* Nb3AgO8 (C2/c, no. 15): r2SCAN+D3(BJ) average volume per atom 12.4 Å³ per atom; vs lab value: Nb3AgO8 (Ibam): volume = 11.16 Å³/atom (diffraction)
* TaMoRu3Ag3 (P-6m2), on the lattice of TaMoRu3Pt3: BLYP average DOS within approximately ±0.2 eV of the Fermi level 0.809 states/eV per atom
* ScBr2I (C2/m, no. 12): LDA (remark: doubtful: it includes the strain energy of another functional's geometry) formation energy from the elements -1.91 eV/atom
* BiAsSe3 (R3m, no. 160): MACE-MPA-0+D3(BJ) (machine-learned potential) average volume per atom 25.2 Å³ per atom
* wurtzite zinc sulfide (P63mc, no. 186), +4.5% shear strain between [1-100] and [0001]: PET-OMat-S+D3(BJ) (machine-learned potential) (remark: without LO-TO splitting) highest optical phonon frequency at Γ 342 1/cm; vs lab value: unstrained ZnS (F-43m): highest zone-centre phonon = 276.9 cm⁻¹ (inelastic neutron scattering at room temperature)
* strontium peroxide (Cmcm, no. 63), +2.25% uniaxial strain along [001]: r2SCAN+D3(BJ) average volume per atom 17.3 Å³ per atom; vs lab value: unstrained SrO2 (I4/mmm): volume = 13.76 Å³/atom (diffraction)
* Al6AuBa (P4/mmm, no. 123): PET-OMAD-S (machine-learned potential) formation energy from the elements -0.29 eV/atom
* GeSiCSn (P3m1, no. 156), at 5 GPa: MS2 average DOS within approximately ±0.2 eV of the Fermi level 0.030 states/eV per atom